First-principles data

formula	space group	system	observed	theory	cell volume per atom [Å³/atom]
Cd3SCl4	R3m	-	-	r2SCAN+D4	24
K3Cu3Sb2 (potassium copper antimonide)	R-3m	-	-	r2SCAN+rVV10	27
Nd2TiO2N2	Cmce	no spin	-	DFT (r2SCAN)	14
Sr4Ti5P2O9	P4/mbm	no spin	-	DFT (r2SCAN)	14
HgBr (mercury(I) bromide)	I4/mmm	-	volume = 30.00 Å³/atom (diffraction)	optB86b-vdW	30
ThReBN	P4/nmm	-	-	DFT (r2SCAN)	14
Ta7Ga intermetallic	P4/mmm	-	-	DFT (r2SCAN)	18
CaTh2Cu2P4 (calcium thorium copper phosphide)	R-3m	-	-	DFT (r2SCAN)	21
WMnB2 (tungsten manganese boride)	Amm2	-	-	DFT (r2SCAN)	10
HgGaBSe4	Pc	-	-	r2SCAN+rVV10	23
TlHS	I4/m	-	-	hybrid DFT (HSE06)	23
Na3TeCl	Pm-3m	-	-	r2SCAN+rVV10	27